Calculated properties

According to HSEsol, the Al2CS (11-20) surface in No. 160 (10.4 Å film) has an electron affinity of 3.63 eV.

At the LDA level, the alpha-MoSi2 (100) surface (6.4 Å film) shows a density of states within about 0.2 eV of the Fermi level of 0.698 states/eV per atom.

According to GGA-PBEsol, the MgScSe2I (100) surface in No. 119 (4.3 Å film) has an ionization potential of 5.19 eV.

According to GGA-PBEsol, the PtSnS (001) surface in No. 198 (12.2 Å film) has a work function of 4.55 eV.

At the rev-vdW-DF2 level, an yttrium atom occupying a zirconium lattice site in ZrPtS2Se2 in No. 156 (1 in 4) shows a density of states within about 0.4 eV of the Fermi level of 0.209 states/eV per atom.

Experimentally, undoped Ta2O5 (phase not stated) has a band gap of 3.85 eV (crystalline). According to GGA-PBEsol, the neutral tantalum vacancy in Ta2O5 in No. 65 (28-atom cell) (remark: doubtful: the moment doesn't fit the electron count, so bands are partly filled on this k-mesh) has a calculated widest gap near the Fermi level of 1.291 eV and a calculated gap between filled and empty levels of 0.000 eV.

According to revTPSS, the ordered In0.4Ga0.4Al0.2Sb (11-20) surface in No. 160 (9.0 Å film) has an electron affinity of 3.90 eV.

At the PBEsol+D3(BJ) level, a (110)-oriented slab of InSb (about 9 Å thick) shows an electron affinity of 3.86 eV.

In the lab, WB (I41/amd) shows a volume of 10.27 Å³/atom (diffraction). According to GGA-PBE, beta-WB has a volume of 10.5 Å³/atom.

At the revPBE+D3(BJ) level, the In2GaSbAs2 (11-20) surface in No. 156 (8.8 Å film) (remark: doubtful: it includes the strain energy of another functional's geometry) shows a surface energy of 0.71 J/m2.

At the AM05 level, a gold atom occupying a lead lattice site in galena (PbS) in No. 225 (25% Au) shows a calculated gap between filled and empty levels of 0.000 eV.

According to GGA-PBEsol, As substituting for C in Si2CGe in P3m1 (1 in 9) has a density of states within about 0.4 eV of the Fermi level of 0.227 states/eV per atom.

At the GGA-PBE level, Rb4PCl in No. 31 (remark: doubtful: it includes the strain energy of another functional's geometry) shows a formation energy of -0.89 eV/atom.

According to GGA-PBEsol, the neutral antimony vacancy (next to 1 Al and 3 In) in InGaAlSb3 in No. 156 (24-atom cell) (remark: doubtful: the moment doesn't fit the electron count, so bands are partly filled on this k-mesh) has a net spin moment of the cell of 0.552 μB and a largest spin moment on one atom of 0.049 μB.

According to HSE06@PBE, the (11-20) surface of Al2PSb in P3m1 (12.3 Å film) has an ionization potential of 5.11 eV.

According to HSEsol, the ordered Cd0.4Hg0.6Se0.4Te0.6 (010) surface in No. 8 (6.9 Å film) has an electron affinity of 4.06 eV.